When orthorhombic Pt2Se3 (Cmcm, orthorhombic) is calculated with rev-vdW-DF2 (remark: doubtful), the index of refraction n for 589 nm light is 3.477.
When Mn3Fe3Co2Pd2 (P4mm) is calculated with BEEF-vdW, the atomic volume is 13.1 Å^3/atom.
When monoclinic La4IrSeS2 (P2/m, monoclinic) is calculated with r2SCAN, the lattice constant a is 7.389 Å, the unit-cell edge length b is 4.170 Å, the cell length c is 7.473 Å, the density ρ is 6.842 g cm⁻³, the ⟨d_NN⟩ is 2.929 Å and the lattice angle β of the conventional cell is 110.1 deg.
When trigonal MgCdZn4O6 (P3, trigonal) is calculated with vdW-DF-C09, the electron effective mass m* is 0.17 mₑ.
When tetragonal Zn2GeVP4 (I-4, tetragonal) (lattice fixed to that of Zn2GeSiP4) is calculated with r2SCAN, the ⟨d_NN⟩ is 2.308 Å and the average distance from the V site to its 4 nearest neighbors is 2.291 Å.
When monoclinic Ga7P2As3Sb2 (Cm, monoclinic) (at 2 gigapascals) is calculated with r2SCAN+rVV10, the 50th-percentile optical transition energy is 4.208 eV.
When Heusler TaCo2Al (under biaxial strain of +0.5% in the (001) plane) is calculated with PBEsol, the theoretical band-gap energy is 0.00 eV.
We ran PBEsol on monoclinic Mg2MnWO6 (P21/c, monoclinic) (ferromagnetic (001) planes stacked antiferromagnetically) and found that its net spin moment is 0.00 μB per atom.
We ran r2SCAN on tetragonal yttrium niobate (I41/a, tetragonal) (at 2 gigapascals) and found that its atomic volume is 12.2 Å^3/atom. When YNbO4 (C2/c) at ambient pressure is measured, the volume is 12.22 Å³/atom (diffraction).
We ran SevenNet-l3i5 (machine-learned potential) on trigonal SrHfTeO6 (P312, trigonal) and found that its elastic stiffness coefficient c44 is 33.54 GPa, its Poisson's ratio (Voigt–Reuss–Hill average) is 0.294, its isotropic aggregate V_P is 4.849 km s⁻¹, its transverse elastic wave velocity in the polycrystal is 2.617 km s⁻¹ and its Θ_D (elastic) is 351.2 K.
We ran rVV10 on triclinic C18H16N2O4 (P-1, triclinic) (under biaxial strain of -3% in the (100) plane) (remark: doubtful) and found that its direction-averaged hole mass m_h (harmonic mean) is 4.626 mₑ.
When cubic Mn6FeGaN2 (Fm-3m, cubic) is calculated with rMS-RPBEl, the net spin moment is 1.23 μB per atom.